Simulation summary

compound; space group; case; lab value; theory; remark; theoretical band gap [eV]
Sc3InO6; R3; +2% biaxial strain in the (0001) plane, other dimensions held; -; GGA-PBEsol; -; 3.43
ReMoS3Se; P-6m2; +3% biaxial strain in the (0001) plane; -; PBE+D3(BJ); -; 0.00
ZrSSe; Cm; -; ZrSSe (alloy, P-3m1): band gap = 1.32 eV (optical absorption); HSE06 hybrid DFT; -; 1.25
GaAl5As6; Pmm2; +2% uniaxial strain along [010], other dimensions held; -; PBE0@PBE; -; 2.63
Zn2CaP2; P-3m1; +2% biaxial strain in the (0001) plane, other dimensions held; -; SCAN; -; 1.09
Al6WNb; P4/mmm; at 16 GPa; -; r2SCAN+SOC; -; 0.00
TaKO3; Pm-3m; -; band gap = 3.6 eV (perovskite); LDA (VWN); -; 2.02
Ge3C; P3m1; on the lattice of Si3C; -; vdW-DF-C09; -; 0.00
AgSrSeH; P4/nmm; -; -; HSE06@PBE; -; 2.09
ReSnS2Se2; -; sheet; -; DFT-LDA; -; 0.00
ZnPbSSe; P3m1; on the lattice of PbCdSSe; -; HSE06@PBE; doubtful: the gap is so narrow that the bands may be crossed or inverted; 0.10
ordered Hf0.75Zr0.25O2; Amm2; +3% uniaxial strain along [001], other dimensions held; -; HSE06@PBE; -; 6.45
SnSiO4; Cmmm; +0.75% biaxial strain in the (010) plane; -; GGA-PBE; -; 1.96
TiGeSi2N4O2; P1; +1% uniaxial strain along [010]; -; HSEsol; -; 3.99
ordered Sn0.4Ge0.6Se; C2/m; -; Sn0.4Ge0.6Se (Pnma): band gap = 1.05 eV (nanostructure, diffuse reflectance); HSE06 hybrid DFT; doubtful: the gap is so narrow that the bands may be crossed or inverted; 0.02
K2BiNbO6; Pmm2; -; -; HSE03; -; 0.00
SnHf2O6; C2; -; -; rSCAN; -; 4.24
ordered Al0.5In0.5N; P-6m2; -; Al0.5In0.5N (alloy, wurtzite, P63mc): optical gap = 2.56 eV (film, sputtered on sapphire, degenerate n-type 10^20-10^21 cm-3, Burstein-Moss shifted); B3PW91; -; 1.37
W2Mo2S7Se; Cm; -; -; PBE+D3(BJ); -; 0.79
InSbNi2O6; R3; -3% biaxial strain in the (0001) plane; -; GGA-PBEsol; doubtful; 0.18
Bi5SbTe9; -; sheet, -0.5% biaxial strain in its plane; -; DFT-LDA; -; 0.85
Ga3PAs2; I-4m2; -; -; r2SCAN+D3(BJ); -; 1.47
ordered Zr0.2Ti0.8N; R-3m; +2% uniaxial strain along [0001], other dimensions held; -; GGA-PBEsol; -; 0.00
GaIn3Se3S; P3m1; +6.75% shear strain between [1-100] and [0001]; -; PBE+D3(BJ); -; 0.37